Computed values

SnGeSb4Se8, sheet by LDA => computed band gap 0.26 eV
Zn4SiGe3N8 (space group P1), +1.2% uniaxial deformation along [010] by PBE => computed band gap 1.80 eV
cubic PbHfO3 (space group Pm-3m) by TPSS => computed band gap 2.47 eV [experimental value: PbHfO3 (perovskite, Pbam): band gap 3.4 eV (optical measurement)]
GeSi4C5 (space group R3m), with the lattice vectors of SnSi4C5 by GFN1-xTB (tight binding) => computed band gap 2.45 eV
intermetallic FePtNi2 (space group Pmmm), +1.2% biaxial strain parallel to (001) by LDA => computed band gap 0.00 eV
orthorhombic tridymite (silicon(IV) oxide) (space group C2221) by PBEsol => computed band gap 5.51 eV [experimental value: SiO2 (amorphous, fused silica): band gap 9.0 eV (298 K)]
ZrO2 (space group P42/nmc), at 1.5 GPa by HSE06 => computed band gap 5.71 eV [experimental value: ZrO2 (tetragonal, P42/nmc) at ambient pressure: band gap 5.8 eV]
In6Ga2Te3Se5 (space group Pm), +2% biaxial strain parallel to (001) by r2SCAN+D3(BJ) => computed band gap 0.28 eV
CsTlFBr (space group P4mm) by LDA => computed band gap 2.45 eV
platinum digermanide (space group Pnnm) by PBE => computed band gap 0.00 eV [experimental value: band gap 0 eV (metallic, no gap)]
potassium strontium orthovanadate (space group Pnma), biaxially strained by +3% in the (100) plane, cell otherwise fixed by rSCAN => computed band gap 4.06 eV
lanthanum lutetium aluminum oxide LaLuAl2O6 (space group I-42m) by HSEsol => computed band gap 5.31 eV
ScGe2SbTe5 (space group P3m1) by r2SCAN+rVV10 => computed band gap 0.36 eV
HfZrTi2O8 (space group Amm2) by r²SCAN => computed band gap 2.75 eV
intermetallic WMo (space group Cmmm), biaxially strained by +2.4% in the (100) plane, cell otherwise fixed by PBEsol => computed band gap 0.00 eV
elemental cerium (space group Im-3m) by LDA => computed band gap 0.00 eV [experimental value: Ce (β, hexagonal, P63/mmc): band gap 0 eV (metallic, no gap)]
magnesium tin nitride (space group P3m1) by PBE0 => computed band gap 1.33 eV [experimental value: MgSnN2 (alloy, Fm-3m): band gap 2.3 eV]
K3Cl2Br (space group P-6m2) by r²SCAN => computed band gap 4.81 eV
GeSi2O6 (space group C222) by HSE06@PBE => computed band gap 6.40 eV
potassium lanthanum hafnium oxide KLaHf2O6 (space group I-42m) by PBEsol => computed band gap 4.06 eV
InAlAsSb (space group R3m) by PBEsol (remark: doubtful: the gap is so narrow that the bands may be crossed or inverted) => computed band gap 0.08 eV
ZrSn3Se5Te3 (space group P3m1) by LDA => computed band gap 0.00 eV
BaCaSn2O6 (space group P4/mmm) by PBEsol => computed band gap 0.82 eV
Bi2Pd (space group I4/mmm), +2.4% biaxial strain in the (001) plane by r2SCAN+rVV10 => computed band gap 0.00 eV [experimental value: unstrained Bi2Pd (I4/mmm): band gap 0 eV (a metal, no gap)]
indium gallium zinc oxide (space group R3m), +1.2% biaxial strain parallel to (0001) by PBEsol => computed band gap 1.14 eV [experimental value: unstrained InGaZnO4 (R-3m): band gap 3.27 eV (powder, optical gap)]
1T-hafnium(IV) selenide (space group P-3m1) by GW (G₀W₀@PBE) => computed band gap 1.02 eV [experimental value: band gap 1.13 eV (n-type)]
O3-NaScO2, +2.4% [0001] uniaxial strain, lateral dimensions fixed by PBE => computed band gap 3.96 eV
barium calcium niobium oxide BaCaNb2O6 (space group Amm2) by r2SCAN+rVV10 => computed band gap 0.00 eV
diindium trioxide (space group Pbcn) by PBEsol => computed band gap 0.91 eV [experimental value: In2O3 (bixbyite, Ia-3): band gap 2.9 eV]
barium lanthanum ruthenium oxide Ba2LaRuO6 (space group P-1), -1% uniaxial deformation along [100] by HSE06@PBE => computed band gap 2.15 eV
Hf3CN2 (space group C2/m), C2/m ordering, 44% unlike pairs by rSCAN => computed band gap 0.00 eV
Hf3TiS8 (space group P-4m2) by HSE06 => computed band gap 1.22 eV